DFT results

| crystal | symmetry | case | method | result | expt. |
|---|---|---|---|---|---|
| Hf2C | R-3m | - | r²SCAN+D4 | rigidity modulus 56.8 GPa; Young's modulus (Y) 151 GPa | - |
| Ag₂B₄O₇ | Fdd2 | - | DFT-HSE06 | computed bandgap energy 4.0 eV | - |
| CuCsO | I4/mmm | - | r²SCAN+U | bulk modulus B 28 GPa | - |
| Sc15Os5C19 | P-1 | - | r²SCAN+rVV10 | formation enthalpy -0.6 eV atom⁻¹ | - |
| BiZn₂Sb₃(001) slab | P2₁/c | - | DFT-r2SCAN | γ_surf 0.3 J m⁻² | - |
| HfGeSe3 | R3m | - | r²SCAN+rVV10 | mass per unit volume 6.48 g/cm³; E_compound − E_competing phases 32 meV atom⁻¹; cohesive energy per atom 4.76 eV atom⁻¹; D(EF) 0.14 per eV per atom | - |
| crednerite MnCuO₂ | - | - | r²SCAN+U | bulk modulus B 129 GPa | bulk modulus 116 GPa (monoclinic distorted delafossite, powder, synchrotron XRD in diamond anvil cell) |
| NbBa₂O₄ | I4/mmm | - | DFT-r2SCAN | bulk modulus B 122 GPa | - |
| Cu₂Pb₃O₄ | Im3̄m | - | r²SCAN+U | bulk modulus B 32 GPa | - |
| In₃Mg₇Si | P6̄m2 | - | DFT-r2SCAN | magnetization M 0.0 μ_B/atom | - |
| TiIn₂CdO₆ | R3 | - | DFT-r2SCAN | mass per unit volume 6.64 g/cm³; E_compound − E_competing phases 46 meV atom⁻¹; cohesive energy per atom 4.91 eV atom⁻¹ | - |
| Y₃C(001) slab | Immm | - | r²SCAN+rVV10 | γ_surf 1.0 J m⁻² | - |
| Ru₂YHoB₄ | Pmn2₁ | - | DFT-r2SCAN | ω_log (r2SCAN) 25.1 meV; clean-limit London penetration depth (r2SCAN) 139 nm; intrinsic coherence length ξ0 from r²SCAN 4 nm; superconducting gap variation over the Fermi surface (r2SCAN) 46 %; λ⟨ω²⟩ (r2SCAN) 1617 meV²; thermodynamic critical magnetic field at 0 K 390 mT | - |
| Be2SeS | I-42d | (102) surface | DFT-r2SCAN | γ_surf 0.6 J m⁻² | - |
| lizardite (Mg₃Si₂O₉H₄) | P31m | - | r²SCAN+rVV10 | lattice contribution to the thermal conductivity at room temperature, maximized over direction (Boltzmann equation, r2SCAN functional) 20.22 W/m-K | - |
| Y2BiGaO5 | P-6m2 | (10-11) surface | DFT-r2SCAN | γ_surf 0.9 J m⁻² | - |
| ZnNa₄P₂ | R3̄m | - | DFT-r2SCAN | bulk modulus B 27 GPa | - |
| bismuth selenide | Fddd | - | r²SCAN+rVV10 | rigidity modulus 19 GPa; Young's modulus (Y) 47 GPa | Bi2Se3 (R-3m): Young's modulus 58.6 GPa (thin film on sapphire, approximate value) |
| WO2 | Fm-3m | temperature: 300 | Boltzmann equation in r²SCAN+U | average phonon linewidth-to-frequency ratio at room temperature from the Boltzmann transport equation with r2SCAN+U 0.86 %; wave-like tunneling fraction of the lattice thermal conductivity at room temperature from the Boltzmann transport equation with r2SCAN+U 0.71 % | - |
| barium tetraborate | P2₁2₁2 | - | MPB, on r²SCAN with the gap of HSE06 | shortest wavelength with anomalous dispersion in a waveguide 464 nm | - |
| Zn₄Si₁₀O₂₃F₂ | C2 | - | HSEsol | magnetization M 0.0 μ_B/atom | - |
| V₃Ta₁₄TiC₉ | P3 | - | DFT-r2SCAN | magnetization M 0.0 μ_B/atom | - |
| Be₂CuHf₃Ge₃ | P6̄2m | - | DFT-r2SCAN | average volume per atom 15 Å³ per atom | - |
| Nb₂TaK₃B₆O₁₈ | Pmn2₁ | - | HSE06, on the structure from r²SCAN, of the electrons alone, at long wavelengths | birefringence Δn calculated with HSE06 0.012; n (HSE06) 1.724 | - |
| beta-K2SO4-type barium orthosilicate | - | - | DD-RSH-CAM with spin-orbit coupling | computed bandgap energy 8.2 eV | - |
| TiScBeBO₆ | R3 | temperature: 300, grain: 20 | Boltzmann equation in PET-MAD, on a structure that the potential relaxed and DFT didn't | orientationally averaged lattice thermal conductivity κ_lat with grain-boundary scattering (d = 20 nm, T = 300 K, ML potential, BTE) 4.66 W/m-K | - |
| CdBaSi | P4/nmm | - | r²SCAN+rVV10 | mass per unit volume 5.50 g/cm³; E_compound − E_competing phases 45 meV atom⁻¹; cohesive energy per atom 3.20 eV atom⁻¹; D(EF) 0.10 per eV per atom | - |
| SnGa₄O₈ | C2/m | - | DFT-HSE06 | formation enthalpy -1.9 eV atom⁻¹ | - |
| Ga₁₂HgCs₄Sb₆P₄ | R3 | - | DFT-r2SCAN | bulk modulus B 46 GPa | - |
| GaAl7N8 | Cm | - | DFT-r2SCAN | phononic thermal conductivity κph parallel to the crystallographic a axis at room temperature from the BTE at the r2SCAN level 124.96 W/m-K; κL along b at room temperature (r2SCAN, phonon BTE) 147.12 W/m-K; c-axis phonon thermal conductivity κph at room temperature (Boltzmann transport equation, r²SCAN meta-GGA) 137.59 W/m-K; MFP below which phonons contribute 50% of κ_lat at room temperature (r²SCAN, BTE) 655.3 nm; mean κ_lat at room temperature with no phonon–isotope scattering (r2SCAN phonon BTE) 142.90 W/m-K; four-phonon scattering fraction for heat-carrying modes at room temperature from the Boltzmann transport equation with r2SCAN 2.0 % | - |
| PbYBiZrO6 | P-1 | - | HSE06 with spin-orbit coupling | HSE06 VBM valley splitting 0.000 meV; relative weight of the Rashba component in the HSE06 conduction-band-edge spin texture 0.00 %; Rashba contribution to the spin texture at the valence band edge (HSE06) 0.00 % | - |
| AuCu₄Ca | P6̄m2 | - | DFT-r2SCAN | electrical resistivity due to phonon scattering at room temperature in the direction of highest conductivity, calculated with r²SCAN 5.01 μΩ·cm; resistivity ratio of the least conductive to the most conductive direction at the r2SCAN level 1.97; phonon-limited resistivity at 77 K from the Ziman formula (r2SCAN) 1.38 μΩ·cm; temperature coefficient of the phonon-limited resistivity at room temperature in r2SCAN 0.352 % per K; Drude mean free time of electrons at room temperature from the r2SCAN functional 17.5 fs; r2SCAN plasma frequency 6.13 eV | - |